Simulation summary

We ran AK13 on corundum-type Ga2O3 (ε_biax = +1.2% in the (10-10) plane) and found that its calculated smallest direct gap is 3.832 eV. In the lab, unstrained Ga2O3 (α (corundum), R-3c) shows a smallest direct gap of 5.3 eV.
When cotunnite (PbCl2) (Pnma) is calculated with DSH, the calculated smallest direct gap is 5.802 eV. Measurements on it find a band gap of 4.86 eV (probably a direct gap, at an unstated temperature, from optical spectra, on microcrystals embedded in NaCl).
When pyrochlore Bi2O7Sn2 (Fd-3m) (+2% [110] uniaxial strain) is calculated with r2SCAN, the calculated smallest direct gap is 3.394 eV.
We ran HSE12 on Ni3Se4Tl2 (Fmmm) and found that its calculated smallest direct gap is 1.377 eV.